HSE06 gives Ba4N2Te (P2/m) a computed minimum vertical gap between the valence and conduction bands of 0.97 eV.
r²SCAN+rVV10 predicts that RbPbCl3 (R3c) has a computed minimum vertical gap between the valence and conduction bands of 3.30 eV.
HSE06 predicts that BaYb4O5 (C2/m) has a computed minimum vertical gap between the valence and conduction bands of 0.55 eV.
HSE06 gives K2Na2PdH4 (I4mm) a computed minimum vertical gap between the valence and conduction bands of 1.68 eV.
HSE06 gives KNbO3 (R-3) a computed minimum vertical gap between the valence and conduction bands of 5.59 eV.
PBE predicts that TlI (Fm-3m) has a computed minimum vertical gap between the valence and conduction bands of 2.21 eV. Experiment gives TlI (Cmcm) a band gap of 2.79 eV.
HSE06 gives KAgPdI6 (P-31c) a computed minimum vertical gap between the valence and conduction bands of 0.54 eV.
HSEsol predicts that Tl2MgSnTe4 (I-42m) has a computed minimum vertical gap between the valence and conduction bands of 0.84 eV, a density of 6.97 g/cm3 and a signed distance to the hull of all other phases (positive above) of -20 meV atom⁻¹.
r²SCAN gives Mg2Ni3O5 (C2/m) a computed minimum vertical gap between the valence and conduction bands of 2.82 eV.
r²SCAN+rVV10 gives rock-salt TlBr a computed minimum vertical gap between the valence and conduction bands of 2.29 eV. Experiment gives TlBr (Pm-3m) a smallest direct gap of 3.02 eV.
HSE06+D3 gives Hg3Se2Cl2 (I2_13) a computed minimum vertical gap between the valence and conduction bands of 2.93 eV, a density of 7.53 g/cm3 and a signed distance to the hull of all other phases (positive above) of -57 meV atom⁻¹. Measurements on it find a band gap of 3.2 eV (diffuse reflectance) and a density of 7.65 g/cm³ (cubic, X-ray density).
HSE06 gives KNa2BN2 (I4/mmm) a computed minimum vertical gap between the valence and conduction bands of 3.57 eV.
HSE06 predicts that BaSrZr2O6 (Pmc2_1) has a computed minimum vertical gap between the valence and conduction bands of 5.04 eV.
HSE06 gives Fe(OH)2F (C2) a computed minimum vertical gap between the valence and conduction bands of 4.24 eV.
HSE06 gives Ti2IBr3 (Pmn2_1) a computed minimum vertical gap between the valence and conduction bands of 2.59 eV.
r²SCAN+U gives Na2Mn3F12 (Cmm2) a computed minimum vertical gap between the valence and conduction bands of 0.63 eV.